First-principles data

Task: estimate the HSE06 result for Sc2ZrAuCu2Al3 (Amm2).
Answer: volume 17.4 Å³/atom

Task: estimate the PBEsol+D3 result for I<sub>4</sub>BrF<sub>3</sub> (Imm2, orthorhombic).
Answer: volume 26.1 Å³/atom

Q: What does PET-OMAD-S (machine-learned potential) give for ZnMg<sub>2</sub>Te<sub>3</sub> (P6<sub>3</sub>/mcm, hexagonal)?
A: The volume is 27.1 Å³/atom.

Task: estimate the LDA result for AgSr<sub>4</sub> (Pm-3m, cubic).
Answer: volume 44.5 Å³/atom

Q: What does r2SCAN give for CuBC4N4 (P-43m) (-1.6% biaxial strain in the (001) plane)?
A: The volume is 15.5 Å³/atom.

Q: What does r2SCAN give for InZn<sub>2</sub>Mg<sub>4</sub> (R-3m, rhombohedral)?
A: The volume is 20.7 Å³/atom.

Task: estimate the LDA result for CuC<sub>2</sub>As<sub>3</sub> (Cmcm, orthorhombic).
Answer: volume 15.2 Å³/atom

Task: estimate the rVV10 result for Ga<sub>3</sub>InP<sub>3</sub>As (R3m, rhombohedral) (biaxially strained by -1.5% in the (0001) plane).
Answer: volume 22.7 Å³/atom

Q: What does HSE06+D3(BJ) give for BiSb3Te6 (Pm)?
A: The volume is 30.9 Å³/atom.

Task: estimate the r2SCAN result for TiAg<sub>3</sub>LiSeS<sub>3</sub> (R3m, rhombohedral).
Answer: volume 23.7 Å³/atom

Q: What does PET-OMAD-S+D3(BJ) (machine-learned potential) give for CdInSbS (R3m)?
A: The volume is 28.7 Å³/atom.

Task: estimate the HSE06 result for Ti3MgN2 (P63/mmc).
Answer: volume 12.7 Å³/atom

Task: estimate the r2SCAN+D3(BJ)-ATM result for GaAlSe<sub>5</sub> (I-4, tetragonal).
Answer: volume 24.5 Å³/atom

Q: What does mBEEF give for wurtzite MgTe (P63mc) (at 4 GPa)?
A: The volume is 30.9 Å³/atom.
As measured, MgTe (P63mc) at ambient pressure has a volume of 32.42 Å³/atom (diffraction).

Q: What does optB88-vdW give for PdTa<sub>3</sub> (Pm-3n, cubic)?
A: The volume is 17.5 Å³/atom.

Q: What does r2SCAN+D3(BJ) give for Sn<sub>2</sub>AgCu<sub>2</sub> (P-3m1, trigonal)?
A: The volume is 18.3 Å³/atom.

Task: estimate the PET-OMAD-S (machine-learned potential) result for Pt<sub>2</sub>W (Immm, orthorhombic) (biaxially strained by +1% in the (001) plane).
Answer: volume 15.2 Å³/atom

Task: estimate the PET-MAD-S 1.6 (machine-learned potential) result for beryllium monosulfide (BeS) (P4<sub>2</sub>/mnm, tetragonal).
Answer: volume 15.0 Å³/atom

Task: estimate the PBEsol result for magnesium orthogermanate (Mg<sub>2</sub>GeO<sub>4</sub>) (Fd-3m, cubic) (biaxially strained by -1% in the (001) plane).
Answer: volume 10.0 Å³/atom
Measurements on unstrained Mg2GeO4 (Fd-3m) find a volume of 10.01 Å³/atom (diffraction).

Task: estimate the r2SCAN+SOC result for In<sub>2</sub>BNSb<sub>2</sub> (Cm, monoclinic).
Answer: volume 22.0 Å³/atom

Q: What does vdW-DF-cx give for AlZn<sub>2</sub> (Cmmm, orthorhombic)?
A: The volume is 15.2 Å³/atom.

Q: What does WC give for KC (Immm, orthorhombic)?
A: The volume is 25.6 Å³/atom.
In experiments on KC (C2/m), the volume is 32.07 Å³/atom (diffraction).

Q: What does PBEsol give for Si<sub>2</sub>S<sub>3</sub>O (C2, monoclinic)?
A: The volume is 20.2 Å³/atom.

Q: What does PET-OMAD-S+D3(BJ) (machine-learned potential) give for Cd<sub>3</sub>Zn<sub>2</sub>SSe<sub>4</sub> (Imm2, orthorhombic) (biaxially strained by +0.75% in the (001) plane)?
A: The volume is 24.3 Å³/atom.